Calculated properties

MgBeTe2 (I-42d) / r2SCAN+U / ΔH_f -0.72 eV per atom
MgGaO(PO4) (C2/c) / DFT-r2SCAN / mass density 3.98 g/cm^3 / cohesive energy (E_coh) 5.30 eV per atom
β-La2WO6 (P212121) / G0W0 from r2SCAN / calculated E_g,dir − E_g (G0W0, no excitonic effects) 0.05 eV
MgAs2 (I4122) / DFT-r2SCAN / ΔH_f -0.43 eV per atom
Fe5Co6Si (Immm) / DFT-r2SCAN / maximum local magnetic moment 3.14 μB / J_s 2.18 T / Fermi-level spin polarization magnitude 5 % / E(lowest non-FM order) − E(FM) 157 meV per magnetic atom
FeCoAl2 (P4/mmm), (100) surface / DFT-r2SCAN / surface energy per unit area 2.14 J/m²
Zr2Ir (I4/mcm), (100) slab / DFT-r2SCAN / work function Φ 3.76 eV
MgBe2H6 (C2/c) / DFT-HSE06 / calculated smallest valence-to-conduction band separation at the same k-point 6.09 eV
Tl3S2 (P21/m), (001) slab / r2SCAN+rVV10 / surface energy per unit area 0.28 J/m²
CaCu5-type YFe5 / DFT-r2SCAN / average volume per atom 14.9 A^3/atom [experimental value: volume = 13.90 Å³/atom (diffraction)]
Ca2H3Cl (P-3m1) / DFT-r2SCAN / net magnetic moment μ 0.00 μB/atom
CsCl-type CoBe / revTPSS / net magnetic moment μ 0.17 μB/atom
Au2GeSeS2 (Cmc21) / derived from the RPA on the volume (on r2SCAN's orbitals) / density (RPA) 7.16 g/cm^3
Zr2Ni2Be15 (R-3m) / DFT-r2SCAN / bulk modulus K 139 GPa
Sr4As2O (I4/mmm) / DFT-HSE06 / calculated band gap E_g 1.84 eV
Ag2SiSe3 (P21/c) / TASK / calculated min. direct gap minus E_g (TASK mGGA) 0.12 eV